DFT results

compound, space group, system, observed, functional, remark, result
Ta-doped WS2 (10^19.47 cm⁻³) grown at 650 °C with an anion share of 0.3, -, -, -, VASP (PBEsol), -, log₁₀ of the hole density in cm⁻³ 18.95; acceptor level above the valence band maximum 0.110 eV; decimal logarithm of the solubility in atoms per cubic centimetre 20.71; solute supersaturation Δμ -0.644 eV
Cs2Ba2Mg3(CO3)6, R-3, -, -, DFT-r2SCAN, -, cell volume per atom 13.8 Å³ per atom
beta-bismuth arsenate, -, -, -, r2SCAN+D4, -, CBM effective mass 0.60 m0
ordered Cs0.5K0.5S, P6_3/mmc, -, -, r2SCAN+rVV10, -, net magnetic moment μ 0.00 Bohr magnetons per atom
CsTi2SeS3 (10-11), R-3m, -, -, DFT-PBE, -, surface energy 0.25 J/m^2
CuSnF6, P-1, -, -, DFT-r2SCAN, -, ΔE_f -2.38 eV atom⁻¹
Sb–Zn complex in GaN, -, -, -, VASP (PBE+U), -, "trap level above the valence band edge 1.545 eV; DLTS signal peak temperature T_p 1330 K; C_n,rad 0.294 10⁻¹³ cm³/s"
SrMo2O5(SeO3)2, P-1, -, -, r2SCAN+rVV10, -, ρ_calc 4.40 g/cm^3; decomposition energy (negative if stable) -4 meV atom⁻¹; E_coh 5.04 eV atom⁻¹
Pt contact to GaP(110) with 3 monolayers of interfacial ZnS, -, -, -, our DFT code (LDA), -, electron barrier height 1.71 eV; log10 of the midgap density of states 12.86 per eV and cm²; ideal work of separation 1.42 J/m^2; interface slope parameter S 0.32
CsCl-type cesium bromide, Pm-3m, -, -, r2SCAN+rVV10, -, cell volume per atom 38.7 Å³ per atom
P-doped ZnTe (10^18 cm⁻³) grown at 900 °C with an anion share of 0.4, -, -, -, our DFT code (r2SCAN), -, log₁₀ of the hole density in cm⁻³ 18.22; solute supersaturation Δμ -0.937 eV
10^19.75 cm⁻³ Al-doped Ge after growth at 900 °C in 10^−1.5 bar of hydrogen followed by an anneal at 725 °C, -, -, -, VASP (PBEsol with hybrid band edges), "in holes, at the solubility limit", log10 of the doping limit in cm⁻³ 20.46
AlB2-type ZrB2, P6/mmm, (11-20) surface, -, DFT-PBE, -, surface energy 3.48 J/m^2
"HfO2: polar orthorhombic HfO2 with 1 Sr and 2 H added, and 1 Hf and 1 O removed, in charge state +1, structure 58b10c", -, -, -, our DFT code (PBEsol), -, E − E_start 0.53 eV
orthorhombic BaCu2S2, -, H_i, -, "the study of a defect (r2SCAN, against HSE06's band edges)", -, mid-gap defect formation energy in the most favourable chemical-potential limit 2.09 eV
CsLuCdTe3, Cmcm, -, "volume = 36.40 Å³/atom (293 K, diffraction)", r2SCAN+rVV10, -, cell volume per atom 36.1 Å³ per atom